Formula  Symmetry  Case  Functional  Remark  Result  expt.
KCuHfS₃  Cmcm  -  hybrid DFT (HSE06)  -  calculated largest spacing between adjacent energy levels near the Fermi level 1.644 eV; calculated electronic gap between occupied and empty levels 1.644 eV  optical gap = 1.7 eV (roughly, at an unstated temperature, by diffuse reflectance, on a powder)
Zn₄STe₃  Amm2  selenium dopant on a tellurium site (Se_{Te}) (site 1 of 2), 1 in 12  hybrid DFT (HSE06)  -  calculated largest spacing between adjacent energy levels near the Fermi level 1.474 eV; calculated electronic gap between occupied and empty levels 1.474 eV  -
CaIrO3-type magnesium metagermanate  -  tellurium dopant on a germanium site (Te_{Ge}), 1 in 6  DD-r²SCANH  -  calculated largest spacing between adjacent energy levels near the Fermi level 4.024 eV; calculated electronic gap between occupied and empty levels 4.024 eV  undoped MgGeO3 (Pbca): optical gap = 5.68 eV (polycrystal, 295 K, diffuse reflectance)
K2CoS2  Ibam  -  hybrid DFT (HSE06)  not the ground state  calculated largest spacing between adjacent energy levels near the Fermi level 2.701 eV; calculated electronic gap between occupied and empty levels 2.701 eV; largest local magnetic moment (spin contribution) 2.586 μ_B  -
ZrNbO₄F  P222₁  tantalum dopant on a zirconium site (Ta_{Zr}), 1 in 4  hybrid DFT (HSE06)  -  calculated largest spacing between adjacent energy levels near the Fermi level 4.373 eV; calculated electronic gap between occupied and empty levels 0.000 eV  -
cadmium diarsenide  P4₁2₁2  -  hybrid DFT (HSE06)  -  calculated largest spacing between adjacent energy levels near the Fermi level 1.503 eV; calculated electronic gap between occupied and empty levels 1.503 eV  CdAs2 (I4122): band gap = 1.0 eV (approximate value, crystalline)
InYAl2N4  P3m1  neutral Y-on-In antisite, under +3% of biaxial strain in the (0001) plane (on the ordered crystal's own axes), 32-atom cell  evGW@r²SCAN  -  calculated largest spacing between adjacent energy levels near the Fermi level 2.758 eV; calculated electronic gap between occupied and empty levels 2.758 eV  -
Hg₇Se₂Te₅  Cm  -  B3LYP+SOC  -  calculated largest spacing between adjacent energy levels near the Fermi level 0.473 eV; calculated electronic gap between occupied and empty levels 0.473 eV  -
Ba₃Tm₂O₅Cl₂  I4/mmm  bromine dopant on a chlorine site (Br_{Cl}), 1 in 4  DFT (r2SCAN)  doubtful  calculated largest spacing between adjacent energy levels near the Fermi level 1.452 eV  -
copper aluminum telluride  I4̄2d  germanium dopant on a tellurium site (Ge_{Te}), 25% Ge  hybrid DFT (HSE06)  -  calculated largest spacing between adjacent energy levels near the Fermi level 1.419 eV; calculated electronic gap between occupied and empty levels 1.419 eV  undoped CuAlTe2 (I-42d): band gap = 2.06 eV
germanium diselenide  I4̄2d  tin dopant on a selenium site (Sn_{Se}), 1 in 32  DFT-LDA  -  calculated largest spacing between adjacent energy levels near the Fermi level 1.176 eV; calculated electronic gap between occupied and empty levels 1.176 eV  undoped GeSe2 (amorphous): optical gap = 2.2 eV (optical absorption)
InGaSeTe  -  isolated sheet  DFT (r2SCAN)  -  calculated largest spacing between adjacent energy levels near the Fermi level 0.847 eV; calculated electronic gap between occupied and empty levels 0.847 eV  -
cubic double perovskite Ba₂UZnO₆  -  neutral uranium vacancy defect (Vac_{U}), 40-atom cell  B3PW91  doubtful: the moment doesn't fit the electron count, so bands are partly filled on this k-mesh  calculated largest spacing between adjacent energy levels near the Fermi level 2.446 eV; calculated electronic gap between occupied and empty levels 0.000 eV; total spin magnetic moment of the cell 1 μ_B; largest local magnetic moment (spin contribution) 0.050 μ_B  -
Rb₂SeF₄Br₂  I4/mmm  neutral selenium interstitial (Seᵢ), 36-atom cell  PBE0  -  calculated largest spacing between adjacent energy levels near the Fermi level 3.219 eV; calculated electronic gap between occupied and empty levels 3.219 eV  -
Sn3Ge3Si4  Cm  neutral Ge interstitial, 30-atom cell  hybrid DFT (HSE06)  -  calculated largest spacing between adjacent energy levels near the Fermi level 0.298 eV; calculated electronic gap between occupied and empty levels 0.298 eV  -
InBN2  I-42d  -  LMBJ  -  calculated largest spacing between adjacent energy levels near the Fermi level 2.656 eV; calculated electronic gap between occupied and empty levels 2.656 eV  -